{"compound": "AgAlMg₂Se₄", "space_group": "I4̄2m", "method": "HISS", "minimum optical phonon frequency ω_min at the Γ point (imaginary modes negative) [cm-1]": 52.60}
{"compound": "ordered SrZn₀.₅Hg₁.₅Al₂", "space_group": "Amm2", "method": "SCAN", "remark": "doubtful: it includes the strain energy of another functional's geometry", "mixing energy relative to SrZn₂Al₂ and SrHg₂Al₂ in the I4/mmm structure [meV atom⁻¹]": -8.762}
{"compound": "C₂YZr", "space_group": "P4/mmm", "method": "GGA-PBEsol", "remark": "doubtful", "electron-phonon coupling parameter": 0.449}
{"compound": "CaNi3", "space_group": "R-3m", "method": "r2SCAN meta-GGA", "minimum optical phonon frequency ω_min at the Γ point (imaginary modes negative) [cm-1]": 92.59}
{"compound": "HfPt4Se9Te", "space_group": "P3m1", "method": "rVV10", "bulk modulus B0 [GPa]": 47}
{"compound": "Al₂CuLiSe₄", "space_group": "I4̄", "method": "DFT-LDA", "heat of formation [eV per atom]": -0.85}
{"compound": "tetradymite-type Bi₂Se₂Te", "system": "-0.75% biaxial strain in the (0001) plane", "method": "SCAN+rVV10", "computed Eg^dir [eV]": 0.728, "measured": "unstrained Bi2Se2Te (alloy, R-3m): band gap = 0.25 eV (ARPES at 10-80 K)"}
{"compound": "Rh2O3(II)-type gallium(III) oxide", "system": "-1% uniaxial strain along [001]", "method": "DD-r2SCANH", "computed Eg^dir [eV]": 5.668, "measured": "unstrained Ga2O3 (β, C2/m): smallest direct gap = 4.9 eV (ARPES)"}
{"compound": "GaAl2P3", "space_group": "I-4m2", "system": "+2.4% uniaxial strain along [001], other dimensions held", "method": "GGA-PBEsol", "energy difference ΔE with respect to the unstrained lattice [meV atom⁻¹]": 4.514, "uniaxial stress σ (positive in tension) [GPa]": 3.058}
{"compound": "Ba3Mg5Ge4", "space_group": "P-43m", "method": "PET-OMAD-S (machine-learned potential)", "average volume per atom [Å^3/atom]": 29.3}
{"compound": "GeNiPd", "space_group": "P4/nmm", "system": "-1.5% biaxial strain in the (110) plane", "method": "GGA-PBEsol", "minimum optical phonon frequency ω_min at the Γ point (imaginary modes negative) [cm-1]": 97.35}
{"compound": "AlNbPd₂", "space_group": "P4/mmm", "method": "GGA-PBEsol", "⟨ρλ⟩ (orientational average) [10⁻¹⁶ Ω m²]": 8.991, "ρλ perpendicular to the c-axis [10⁻¹⁶ Ω m²]": 7.621, "ρλ along the c-axis [10⁻¹⁶ Ω m²]": 14.04, "isotropic Poisson ratio (VRH)": 0.318, "isotropic aggregate VP [km s⁻¹]": 5.702, "isotropic aggregate VS [km s⁻¹]": 2.945}
{"compound": "pyrite-type zinc peroxide", "method": "DFT-LDA", "computed band gap Eg [eV]": 2.17, "measured": "ZnO2 (Pa-3): band gap = 4.5 eV (nanostructure, optical measurement)"}
{"compound": "ordered Cd₀.₇₅Hg₀.₂₅S₀.₂₅Te₀.₇₅", "space_group": "Pm", "system": "at 1.5 GPa", "method": "TASK", "computed band gap Eg [eV]": 1.24}
{"compound": "Fe₃Ge₂Sn", "space_group": "P6/mmm", "system": "-0.5% uniaxial strain along [11-20]", "method": "GGA-PBEsol", "minimum optical phonon frequency ω_min at the Γ point (imaginary modes negative) [cm-1]": 87.96}
{"compound": "BVO", "space_group": "I4₁/a", "system": "on the lattice of YVO4", "method": "GGA-PBEsol", "remark": "without LO-TO splitting", "highest-frequency Γ mode without LO–TO splitting [cm-1]": 839, "measured": "unstrained BiVO4 (C2/c): highest zone-centre phonon = 820 cm⁻¹ (powder, symmetric V-O stretching, Raman-active modes only, Raman spectroscopy)"}
{"compound": "BiI₂PTe₂", "space_group": "Pm", "method": "PET-OMat-S+D3(BJ) (machine-learned potential)", "remark": "without LO-TO splitting", "highest-frequency Γ mode without LO–TO splitting [cm-1]": 274}
{"compound": "Pt3Cd", "space_group": "Cmmm", "method": "HSE06 hybrid DFT", "computed band gap Eg [eV]": 0.00}
{"compound": "Cr₂La₂O₃Se₂", "space_group": "I4/mmm", "method": "HSE06 hybrid DFT", "remark": "not the ground state", "heat of formation [eV per atom]": -2.41}
{"compound": "ordered In₀.₂₅Ga₀.₇₅P", "space_group": "Pm", "method": "r2SCAN meta-GGA", "average volume per atom [Å^3/atom]": 21.6}
{"compound": "RuIr2", "space_group": "P-3m1", "method": "GGA-PBEsol", "computed band gap Eg [eV]": 0.00}
{"compound": "sodium hydrogen sulfide", "space_group": "I4/m", "method": "HSE06 hybrid DFT", "computed band gap Eg [eV]": 3.93}
{"compound": "Gd3Pd2Rh4In3", "space_group": "Imm2", "method": "GGA-PBEsol", "mass per unit volume [g/cm³]": 10.94, "mean nearest-neighbour distance [Å]": 2.857, "a [Å]": 4.754, "length of lattice vector b [Å]": 14.28, "c-axis lattice parameter [Å]": 6.445, "mean bond length at the Pd site for 8-fold coordination [Å]": 2.880}
{"compound": "fluorite-type In₂Pt", "system": "-2.4% biaxial strain in the (111) plane", "method": "BLYP", "near-Fermi-level density of states (DOS, window half-width ≈ 0.2 eV) [states/eV per atom]": 0.455, "average band velocity magnitude at EF [10⁵ m/s]": 9.409, "energy difference ΔE with respect to the unstrained lattice [meV atom⁻¹]": 8.168, "average in-plane stress (σxx + σyy)/2 (tensile > 0) [GPa]": -2.314}
{"compound": "HfSi3O8", "space_group": "C2/m", "method": "DD-r2SCANH", "computed band gap Eg [eV]": 6.51}
{"compound": "Cu₂HgTe₄Ti", "space_group": "I4̄2m", "method": "r2SCAN meta-GGA", "mass per unit volume [g/cm³]": 6.354, "mean nearest-neighbour distance [Å]": 2.624, "a [Å]": 6.152, "c-axis lattice parameter [Å]": 12.23, "⟨dNN⟩ (Ti site, 4-fold coordination) [Å]": 2.638}
{"compound": "NiAg3In2", "space_group": "P2/m", "method": "SOGGA11", "average volume per atom [Å^3/atom]": 18.9}
{"compound": "SnSi7", "space_group": "Cmm2", "method": "SCAN+rVV10", "heat of formation [eV per atom]": 0.18}
{"compound": "Hf₂RhRu", "space_group": "Fm3̄m", "system": "on the lattice of Ti2RuRh", "method": "r2SCAN meta-GGA", "electron-phonon resistivity at 300 K [μΩ·cm]": 13.5}
{"compound": "CaMgRb₂Sb₂", "space_group": "P4̄m2", "method": "PET-OMat-S (machine-learned potential)", "bulk modulus B0 [GPa]": 19}
{"compound": "ordered Cd₀.₂₅Zn₀.₇₅WO₄", "space_group": "P2", "method": "PET-MAD-S 1.6 (machine-learned potential)", "average volume per atom [Å^3/atom]": 11.3}
{"compound": "GaGe₂SbSe₅", "space_group": "R3m", "method": "r2SCAN+rVV10", "heat of formation [eV per atom]": -0.28}